| Formula | Space group | Case | Method | Remark | Result | experimental value |
|---|---|---|---|---|---|---|
| Ba3HfZr2O9 | Cmmm | -3% biaxial strain in the (001) plane | DFT-PBEsol | - | strain-induced change in total energy 34.50 meV/atom; average in-plane stress (tensile positive) -13.21 GPa | - |
| Mo4Se7Te | Cm | - | GFN1-xTB (tight binding) | - | hole effective mass m_h* harmonically averaged over directions 2.413 mₑ | - |
| Zn3Ag5 | #6 | - | SevenNet-0 (machine-learned potential) | - | lowest zone-centre optic mode frequency (negative when imaginary) 41.75 cm⁻¹ | - |
| LiPbSi | #194 | lattice fixed to that of LiPbGe | DFT (LDA) | - | lowest zone-centre optic mode frequency (negative when imaginary) 38.85 cm⁻¹ | - |
| KNaCr2Se4 | C2/m | spins ferromagnetic | DFT-PBEsol | - | unit-cell edge length a 14.21 Å; b-axis lattice constant 3.752 Å; cell length c 6.507 Å; theoretical density 4.668 g/cm³; mean nearest-neighbour (NN) spacing 2.661 Å; cell angle beta (conventional cell) 98.75 ° | - |
| rutile stannic oxide | - | uniaxial [001] strain of +0.8% | PBE+D3(BJ) | - | strain-induced change in total energy 0.661 meV/atom; applied uniaxial stress (σ > 0 for tension) 2.241 GPa | - |
| 4H-carborundum | - | biaxially strained by +0.5% in the (0001) plane | Tersoff (force field) | without LO-TO splitting | highest phonon wavenumber at q = 0 (without LO–TO splitting) 985 cm⁻¹ | unstrained SiC (3-layer polytype, F-43m): highest zone-centre phonon = 795 cm⁻¹ (Raman) |
| chromium(II) hydride | #225 | - | DFT-r2SCAN | not the ground state; doubtful | Hill shear modulus 64.16 GPa; polycrystalline Young's modulus (Hill) 151.6 GPa; elastic stiffness c11 161.2 GPa; elastic stiffness c12 38.41 GPa; elastic stiffness c44 66.09 GPa; Hill-averaged Poisson ratio 0.181 | - |
| ordered SrZr0.5Ti0.5O3 | #25 | - | DFT-r2SCAN | - | enthalpy of formation -3.49 eV per atom | - |
| ordered Zr0.5Hf0.5O2 | #26 | - | DFT-PBEsol | - | theoretical density 4.443 g/cm³; mean nearest-neighbour (NN) spacing 1.987 Å; unit-cell edge length a 3.994 Å; b-axis lattice constant 9.657 Å; cell length c 6.466 Å; Hf-site bond length averaged over the 5 nearest neighbours 2.025 Å | - |
| full-Heusler FeCo2In | - | - | PET-OMat-S (machine-learned potential) | - | cell volume per atom 13.3 Å³ per atom | volume = 11.67 Å³/atom (diffraction) |
| ordered Hf0.5Zr0.5Mo2 | #216 | - | DFT-PBE | - | cell volume per atom 18.2 Å³ per atom | - |